Computed values

In5GaNAs5 [Cm] by DFT-PBEsol => volume 24.7 Å³ per atom
Cd$_{2}$PbP$_{2}$ [P$\bar{4}$m2, no. 115] by DFT-PBE => volume 23.8 Å³ per atom
TiTaNbC$_{3}$ [P3m1, no. 156], +2.25% equibiaxial strain in (10$\bar{1}$0) by MACE-MPA-0 (machine-learned potential) => volume 11.3 Å³ per atom
ordered WS$_{1.5}$Se$_{0.5}$ [P$\bar{3}$m1, no. 164] by PBE+D3(BJ) => volume 18.0 Å³ per atom
Sr$_{3}$CoIrO$_{6}$ [C2/c, no. 15] by PBE+U => volume 13.9 Å³ per atom
rutile (TiO$_{2}$), +3.6% equibiaxial strain in (001) by GFN1-xTB (tight binding) => volume 9.8 Å³ per atom; vs measured: unstrained TiO2 (P42/mnm): volume = 10.39 Å³/atom (300 K, diffraction)
L11 PtCu, P = 9 GPa by DFT-PBEsol => volume 12.9 Å³ per atom
Ga$_{3}$PSb$_{2}$ [P3m1, no. 156] by PBE+rVV10L => volume 26.4 Å³ per atom
PdSe [Fm$\bar{3}$m, no. 225] by SevenNet-l3i5 (machine-learned potential) => volume 18.9 Å³ per atom; vs measured: PdSe (P42/mbc): volume = 19.50 Å³/atom (153 K, diffraction)
Li$_{2}$AuGa [F$\bar{4}$3m, no. 216] by DFT-PBE => volume 15.1 Å³ per atom; vs measured: volume = 14.81 Å³/atom (diffraction)
Ca$_{2}$SbTaO$_{6}$ [I4/m, no. 87], P = 4 GPa by r2SCAN+D3(BJ) => volume 13.1 Å³ per atom
Fe$_{2}$Co$_{3}$PdNi$_{2}$ [Pmm2, no. 25] by MACE-MPA-0 (machine-learned potential) => volume 11.9 Å³ per atom
GeSc$_{2}$Se$_{2}$Te$_{2}$ [I$\bar{4}$m2, no. 119], -2% equibiaxial strain in (001) by DFT-PBEsol => volume 24.2 Å³ per atom
rhombohedral BaTiO3 [R3m] by PW91 => volume 13.4 Å³ per atom; vs measured: volume = 12.83 Å³/atom (diffraction)
Ca$_{2}$CuS$_{3}$ [P$\bar{6}$, no. 174] by PET-OMat-S (machine-learned potential) => volume 27.5 Å³ per atom
hexagonal WSi$_{2}$ [P6$_{4}$22, no. 181] by DFT-PBEsol => volume 13.3 Å³ per atom; vs measured: WSi2 (I4/mmm): volume = 13.48 Å³/atom (diffraction)
10H-ZnS, +1% equibiaxial strain in (0001) by PET-MAD-S 1.6+D3(BJ) (machine-learned potential) => volume 19.5 Å³ per atom; vs measured: unstrained ZnS (10-layer polytype, P63mc): volume = 19.76 Å³/atom (diffraction)
Fe3RuPtNi [P4mm] by DFT-PBEsol (remark: not the ground state) => volume 12.3 Å³ per atom
La$_{2}$Nb$_{2}$O$_{9}$ [C2/m, no. 12] by PET-OMat-S (machine-learned potential) => volume 15.2 Å³ per atom
ordered PbTe$_{0.5}$S$_{0.5}$ [R$\bar{3}$m, no. 166], +3% equibiaxial strain in (0001) by DFT-PBEsol => volume 29.9 Å³ per atom
WReO$_{6}$ [P4/mbm, no. 127] by DFT-PBEsol => volume 13.5 Å³ per atom
NaSb [P4/mmm] by MACE-MPA-0 (machine-learned potential) => volume 26.5 Å³ per atom; vs measured: NaSb (P21/c): volume = 29.80 Å³/atom (diffraction)
ordered HgS$_{0.75}$Se$_{0.25}$ [P3m1, no. 156] by Stillinger-Weber (force field) => volume 25.8 Å³ per atom
hcp Cu [P6$_{3}$/mmc, no. 194] by GFN1-xTB (tight binding) => volume 14.0 Å³ per atom; vs measured: Cu (Fm-3m): volume = 11.83 Å³/atom (diffraction)